Computed values

| crystal | space group | system | theory | remark | result | measured |
|---|---|---|---|---|---|---|
| CuSbSe | Pnma | - | r²SCAN+rVV10 | - | ρ 6.00 g/cc; energy above the lowest-energy combination of other phases 19 meV atom⁻¹; cohesion energy 3.36 eV atom⁻¹ | - |
| SrZnIn2Sn | I4mm | - | r²SCAN+rVV10 | - | elongation of the equilibrium morphology 1.18; equilibrium morphology flatness 1; area-averaged γ of the equilibrium crystal shape (ECS) 0.663 J/m2; formation energy at a particle size of 5 nm -0.269 eV atom⁻¹; equilibrium morphology sphericity 0.93 | - |
| Ti2V2Co | I4/mmm | - | r²SCAN+rVV10 | - | enthalpy of formation -0.2 eV atom⁻¹ | - |
| Pb5Zr5O14 | P1 | (100) surface plane | r²SCAN+U+rVV10 | may be polar | surface energy σ 1.1 J/m2 | - |
| Zn4BeS5 | I-4m2 | - | r²SCAN+rVV10 | - | elastic shear modulus 40 GPa; modulus of elasticity 103 GPa | - |
| TbRhCd2 | Cmcm | - | r²SCAN+rVV10 | - | enthalpy of formation -0.5 eV atom⁻¹ | - |
| NiV2O6 | P42/mnm | - | r²SCAN+U+rVV10 | - | cell volume per atom 10 A^3/atom | NiV2O6 (P-1): volume = 10.88 Å³/atom (diffraction) |
| Ba4Nb2O9 | P63/m | - | r2SCAN | - | magnetic moment 0.0 μB/atom | - |
| Ga4SnO8 | C2/m | (20-1) surface plane | HSE06, as a correction to r²SCAN+rVV10 | - | HSE06 depth of the valence band maximum below the vacuum level 9.90 eV; EA (HSE06, most stable surface) 5.79 eV | - |
| Ti3Mn2Rh | P4/mmm | (201) surface plane | r2SCAN | - | workfunction 3.7 eV | - |
| Fe6AlSn | P4/mmm | - | r2SCAN | - | ρ 7.69 g/cc; energy above the lowest-energy combination of other phases 86 meV atom⁻¹; cohesion energy 4.37 eV atom⁻¹; D(EF) 0.50 per eV per atom | - |
| ScTi2N3 | Immm | Ge in dilute solid solution | r2SCAN | - | solution enthalpy ΔH_sol of germanium 2.95 eV; ΔH_sol(Ge) at saturation 2.95 eV; lattice volume change per dissolved germanium atom 1.8 Å³ | - |